DFT results

## Nd5Co2As [I4/mcm]
PBE results
formation energy from the elements: -0.37 eV/atom

## ScInN2 [P4/mmm, no. 123], at 3 GPa
GW (G0W0 from PBEsol) results
theoretical band gap Eg: 1.09 eV

## NaMgVO4 [Cmcm, no. 63], -1% uniaxial strain along [001]
PET-OMAD-S (machine-learned potential) results
strain energy Es: 0.492 meV atom⁻¹
axial stress under uniaxial loading (tensile positive): -1.366 GPa

## Ag, at 2 GPa
optB88-vdW results
mean atomic volume: 17.9 Å3/atom
expt.: Ag (Fm-3m) at ambient pressure: volume 17.05 Å³/atom (293 K, diffraction)

## Ag2InGaTe4 [I-4, no. 82]
PBEsol results
elastic tensor component C33: 59.00 GPa
elastic tensor component C44: 22.21 GPa
Poisson's ratio (Voigt–Reuss–Hill average): 0.345
polycrystalline longitudinal sound velocity: 3.368 km s⁻¹
isotropic aggregate VS: 1.639 km s⁻¹
ΘD (elastic): 173.8 K

## SnMgO2 [P4/nmm]
LDA results
theoretical band gap Eg: 1.52 eV

## Sr2RuZrO6 [P4/mmm]
PBE results
theoretical band gap Eg: 0.00 eV

## LaScO3 [P3m1], at 8 GPa
r2SCAN results
theoretical direct band gap: 4.389 eV
expt.: LaScO3 (Pnma) at ambient pressure: band gap 6.0 eV (onset of optical conductivity)

## Sc2Ga2AlN5 [R3m, no. 160]
PBEsol results
formation energy from the elements: -1.14 eV/atom

## CdHgSTe [P4/mmm], at 4.5 GPa
PBEsol results
theoretical band gap Eg: 0.00 eV

## In2SeS [P-3m1, no. 164]
PET-OMAD-S+D3(BJ) (machine-learned potential) results
elastic tensor component C44: 14.22 GPa
Poisson's ratio (Voigt–Reuss–Hill average): 0.290

## Ta2Nb4AsP5 [Imm2, no. 44]
PET-MAD-S 1.6+D3(BJ) (machine-learned potential) results
min. optical phonon freq. at Γ (imag. as negative): 55.43 1/cm

## Sn7Si5 [C2, no. 5]
PBEsol results
crystal density: 4.801 g/cm^3
mean distance to the closest neighbouring atom: 2.538 Å
lattice parameter along the a axis: 13.59 Å
b: 6.084 Å
c-axis lattice parameter: 8.557 Å
conventional unit cell angle β: 108.2 degrees

## TaGeSi [I4mm, no. 107], +2% uniaxial strain along [110], other dimensions held
PBEsol results
theoretical band gap Eg: 0.00 eV
expt.: unstrained TaGeSi (phase not stated): band gap 0 eV (metallic, no gap)

## Ba3Si6N2O12 [P-3, no. 147], +2% uniaxial strain along [1-100]
PBE results
remark: doubtful
reciprocal of the direction-averaged inverse hole effective mass: 1.880 m_e

## anti-Ruddlesden-Popper Ba4Sb2O [I4/mmm]
PBE0@PBE results
theoretical band gap Eg: 1.85 eV

## HfSiC2 [Cm, no. 8]
PBEsol results
formation energy from the elements: -0.07 eV/atom

## InBiO2 [P4mm]
PBE+D3(BJ) results
formation energy from the elements: -1.04 eV/atom

## BaTi3O6 [P4/mmm, no. 123], at 12 GPa
PBEsol results
remark: doubtful: the run may have ended in a false, metastable or unconverged electronic or spin state
near-Fermi-level density of states (DOS, window half-width ≈ 0.2 eV): 0.515 states/eV per atom
electron spin polarization in an energy window around EF: 70.79 %

## Ba2TiOF6 [Cc, no. 9]
PBEsol results
remark: doubtful
reciprocal of the direction-averaged inverse hole effective mass: 1.502 m_e

## Hf2NbO6 [P-3m1, no. 164], -1.5% biaxial strain in the (0001) plane
PBEsol results
mean atomic volume: 10.3 Å3/atom

## MgZnTe2 [P3m1, no. 156]
PBE results
elastic tensor component C33: 72.46 GPa
elastic tensor component C44: 12.37 GPa

## SmZnSi [P4/nmm, no. 129], -4.5% uniaxial strain along [100]
PBE results
near-Fermi-level density of states (DOS, window half-width ≈ 0.2 eV): 2.437 states/eV per atom
electron spin polarization in an energy window around EF: 95.35 %
max. atomic spin moment ms: 5.492 Bohr magnetons
strain energy Es: 12.65 meV atom⁻¹
axial stress under uniaxial loading (tensile positive): -4.333 GPa

## Lu3CuS3Te2 [P-62m, no. 189], +3% biaxial strain in the (10-10) plane
PBEsol+D3 results
CBM effective mass: 0.60 m_e